Simulation summary

ordered HgSe0.5Te0.5 (space group P3m1) | PBE0 (remark: doubtful: the k-mesh, or the interpolation on it, may be too coarse) | calculated direct band gap 0.614 eV
SiS2, 2D slab | GGA-PBEsol | calculated direct band gap 2.136 eV
Ba2CaTi3O9 (space group Cmmm), [001], [100] shear strain component = +1.2% | HSE06+D3(BJ)-ATM | calculated direct band gap 3.382 eV
Sr2ZrTiO6 (space group P4/mmm) | GGA-PBEsol | calculated direct band gap 2.378 eV
K4Au6S5 (space group P31m) | GGA-PBEsol | calculated direct band gap 2.098 eV
Cs3Cl2Br (space group P-3m1) | optB88-vdW | calculated direct band gap 4.877 eV
willemite-II Si3N4 (space group I-43d), -0.5% biaxial strain parallel to (111) | GFN1-xTB (tight binding) | calculated direct band gap 4.885 eV; vs expt.: unstrained Si3N4 (cubic spinel, Fd-3m): band gap = 4.8 eV (powder, soft X-ray absorption and emission spectroscopy)
corundum-type In2O3 | mBJ | calculated direct band gap 3.153 eV; vs expt.: In2O3 (Ia-3): band gap = 2.6 eV
AgAuRe2O8 (space group I-4) | GGA-PBEsol | calculated direct band gap 1.165 eV
Al3PAs2 (space group P3m1), +0.5% biaxial strain in the (0001) plane | GW (G0W0 from PBE) | calculated direct band gap 2.975 eV
Pb3W2O9 (space group R-3c), in the unit cell of Ba3W2O9 | GGA-PBE | calculated direct band gap 3.045 eV
RbI (space group Pm-3m), in the unit cell of CsI | GLLB-SC | calculated direct band gap 6.571 eV; vs expt.: unstrained RbI (NaCl structure, Fm-3m): band gap = 6.15 eV